Compound, Symmetry, Method, Remark, Result, expt.
double perovskite Ba2MgMoO6, -, r2SCAN meta-GGA, -, frequency of the highest phonon mode 779 cm⁻¹; average phonon frequency ⟨ω⟩ 322 cm⁻¹; equivalent Debye temperature for the first phonon frequency moment 618 K; largest phonon band gap 61 cm⁻¹; energy of zero-point lattice vibrations 59.9 meV per atom; gravimetric heat capacity at constant volume (298 K) 0.406 J/(g K), -
tetragonal Mg2MnO4, P4122, r2SCAN+U, -, "frequency of the highest phonon mode 742 cm⁻¹; ω_LO,max at Γ 739 cm⁻¹; average phonon frequency ⟨ω⟩ 424 cm⁻¹; equivalent Debye temperature for the first phonon frequency moment 814 K; largest phonon band gap 0 cm⁻¹; energy of zero-point lattice vibrations 78.9 meV per atom", -
RhTeCl, C2/m, r2SCAN+rVV10, -, "frequency of the highest phonon mode 265 cm⁻¹; ω_LO,max at Γ 258 cm⁻¹; average phonon frequency ⟨ω⟩ 167 cm⁻¹; equivalent Debye temperature for the first phonon frequency moment 320 K; largest phonon band gap 0 cm⁻¹; energy of zero-point lattice vibrations 31.0 meV per atom", -
tetragonal LiClO2, P42/ncm, r2SCAN+rVV10, -, "frequency of the highest phonon mode 863 cm⁻¹; ω_LO,max at Γ 862 cm⁻¹", -
cubic Cu3CrS4, P-43m, r2SCAN meta-GGA, -, frequency of the highest phonon mode 432 cm⁻¹; average phonon frequency ⟨ω⟩ 223 cm⁻¹; equivalent Debye temperature for the first phonon frequency moment 429 K; largest phonon band gap 56 cm⁻¹; energy of zero-point lattice vibrations 41.6 meV per atom; gravimetric heat capacity at constant volume (298 K) 0.479 J/(g K), -
hexagonal Mn4SiO7, P63, r2SCAN+U, -, "frequency of the highest phonon mode 958 cm⁻¹; ω_LO,max at Γ 954 cm⁻¹; average phonon frequency ⟨ω⟩ 383 cm⁻¹; equivalent Debye temperature for the first phonon frequency moment 735 K; largest phonon band gap 201 cm⁻¹; energy of zero-point lattice vibrations 71.2 meV per atom", -
SrV3O7, Pnma, r2SCAN+U, -, frequency of the highest phonon mode 1062 cm⁻¹; average phonon frequency ⟨ω⟩ 392 cm⁻¹; equivalent Debye temperature for the first phonon frequency moment 753 K; largest phonon band gap 225 cm⁻¹; energy of zero-point lattice vibrations 73.0 meV per atom; gravimetric heat capacity at constant volume (298 K) 0.571 J/(g K), -
Mg6CrS8, Fm-3m, r2SCAN meta-GGA, -, frequency of the highest phonon mode 328 cm⁻¹; average phonon frequency ⟨ω⟩ 216 cm⁻¹; equivalent Debye temperature for the first phonon frequency moment 414 K; largest phonon band gap 0 cm⁻¹; energy of zero-point lattice vibrations 40.2 meV per atom; gravimetric heat capacity at constant volume (298 K) 0.747 J/(g K), -
BaAu, Pnma, r2SCAN meta-GGA, -, frequency of the highest phonon mode 102 cm⁻¹; average phonon frequency ⟨ω⟩ 63 cm⁻¹; equivalent Debye temperature for the first phonon frequency moment 120 K; largest phonon band gap 0 cm⁻¹; energy of zero-point lattice vibrations 11.6 meV per atom; gravimetric heat capacity at constant volume (298 K) 0.148 J/(g K), -
trigonal Ba2Zn2Ga2Cr7Sn2O22, P-3m1, r2SCAN+U, "may be too low, without LO-TO splitting", frequency of the highest phonon mode 754 cm⁻¹, -
monoclinic CoSnS, P21/c, r2SCAN meta-GGA, -, frequency of the highest phonon mode 412 cm⁻¹; average phonon frequency ⟨ω⟩ 227 cm⁻¹; equivalent Debye temperature for the first phonon frequency moment 435 K; largest phonon band gap 26 cm⁻¹; energy of zero-point lattice vibrations 42.2 meV per atom; gravimetric heat capacity at constant volume (298 K) 0.319 J/(g K), -
In2Te3, Imm2, r2SCAN+rVV10, -, "frequency of the highest phonon mode 197 cm⁻¹; ω_LO,max at Γ 197 cm⁻¹; average phonon frequency ⟨ω⟩ 104 cm⁻¹; equivalent Debye temperature for the first phonon frequency moment 199 K; largest phonon band gap 24 cm⁻¹; energy of zero-point lattice vibrations 19.3 meV per atom", "In2Te3 (F-43m): Debye temperature 159 K (from elastic constants, from sound velocity)"
MnB2O4, C2/c, r2SCAN+U, -, "frequency of the highest phonon mode 1223 cm⁻¹; ω_LO,max at Γ 1222 cm⁻¹; average phonon frequency ⟨ω⟩ 592 cm⁻¹; equivalent Debye temperature for the first phonon frequency moment 1137 K; largest phonon band gap 0 cm⁻¹; energy of zero-point lattice vibrations 110.2 meV per atom", -
Y2AgZnAs2O2, P-4m2, r2SCAN meta-GGA, -, frequency of the highest phonon mode 583 cm⁻¹; average phonon frequency ⟨ω⟩ 209 cm⁻¹; equivalent Debye temperature for the first phonon frequency moment 400 K; largest phonon band gap 65 cm⁻¹; energy of zero-point lattice vibrations 38.8 meV per atom; gravimetric heat capacity at constant volume (298 K) 0.335 J/(g K), -
danburite (CaSi2B2O8), -, r2SCAN meta-GGA, -, "frequency of the highest phonon mode 1214 cm⁻¹; ω_LO,max at Γ 1214 cm⁻¹; average phonon frequency ⟨ω⟩ 584 cm⁻¹; equivalent Debye temperature for the first phonon frequency moment 1120 K; largest phonon band gap 0 cm⁻¹; energy of zero-point lattice vibrations 108.6 meV per atom", "Debye temperature 723 K (single crystal, from elastic constants, mean sound speed from measured single-crystal elastic constants)"
rhombohedral NaCrSe2, R-3m, r2SCAN meta-GGA, -, "frequency of the highest phonon mode 283 cm⁻¹; ω_LO,max at Γ 280 cm⁻¹; average phonon frequency ⟨ω⟩ 166 cm⁻¹; equivalent Debye temperature for the first phonon frequency moment 318 K; largest phonon band gap 0 cm⁻¹; energy of zero-point lattice vibrations 30.9 meV per atom", -
orthorhombic Nb3B4, Immm, r2SCAN meta-GGA, -, frequency of the highest phonon mode 758 cm⁻¹; average phonon frequency ⟨ω⟩ 432 cm⁻¹; equivalent Debye temperature for the first phonon frequency moment 829 K; largest phonon band gap 159 cm⁻¹; energy of zero-point lattice vibrations 80.4 meV per atom; gravimetric heat capacity at constant volume (298 K) 0.376 J/(g K), -
triclinic K2Fe(SO4)2·2H2O, P-1, r2SCAN+U, -, "frequency of the highest phonon mode 3656 cm⁻¹; ω_LO,max at Γ 3656 cm⁻¹; average phonon frequency ⟨ω⟩ 705 cm⁻¹; equivalent Debye temperature for the first phonon frequency moment 1353 K; largest phonon band gap 1766 cm⁻¹; energy of zero-point lattice vibrations 131.2 meV per atom", -
monoclinic Rb2Ge2S5, C2/c, r2SCAN+rVV10, -, "frequency of the highest phonon mode 481 cm⁻¹; ω_LO,max at Γ 481 cm⁻¹; average phonon frequency ⟨ω⟩ 190 cm⁻¹; equivalent Debye temperature for the first phonon frequency moment 364 K; largest phonon band gap 130 cm⁻¹; energy of zero-point lattice vibrations 35.3 meV per atom", -
C14H24Cl12MnN8Nb6, Fm-3m, r2SCAN+rVV10, -, "frequency of the highest phonon mode 3173 cm⁻¹; ω_LO,max at Γ 3173 cm⁻¹; average phonon frequency ⟨ω⟩ 908 cm⁻¹; equivalent Debye temperature for the first phonon frequency moment 1742 K; largest phonon band gap 853 cm⁻¹; energy of zero-point lattice vibrations 168.8 meV per atom", -
orthorhombic Sr4SbNTe, Cmcm, r2SCAN+rVV10, -, frequency of the highest phonon mode 449 cm⁻¹; average phonon frequency ⟨ω⟩ 137 cm⁻¹; equivalent Debye temperature for the first phonon frequency moment 262 K; largest phonon band gap 18 cm⁻¹; energy of zero-point lattice vibrations 25.4 meV per atom; gravimetric heat capacity at constant volume (298 K) 0.271 J/(g K), -
monoclinic Rb2CdP2O7, P21/c, r2SCAN meta-GGA, -, "frequency of the highest phonon mode 1212 cm⁻¹; ω_LO,max at Γ 1212 cm⁻¹; average phonon frequency ⟨ω⟩ 415 cm⁻¹; equivalent Debye temperature for the first phonon frequency moment 797 K; largest phonon band gap 122 cm⁻¹; energy of zero-point lattice vibrations 77.2 meV per atom", -
CsCl-type RuGa, -, r2SCAN meta-GGA, -, frequency of the highest phonon mode 260 cm⁻¹; average phonon frequency ⟨ω⟩ 167 cm⁻¹; equivalent Debye temperature for the first phonon frequency moment 320 K; largest phonon band gap 0 cm⁻¹; energy of zero-point lattice vibrations 31.1 meV per atom; gravimetric heat capacity at constant volume (298 K) 0.275 J/(g K), -
triclinic C2H12FeN10O6, P-1, r2SCAN+rVV10, "may be too low, without LO-TO splitting", frequency of the highest phonon mode 3344 cm⁻¹, -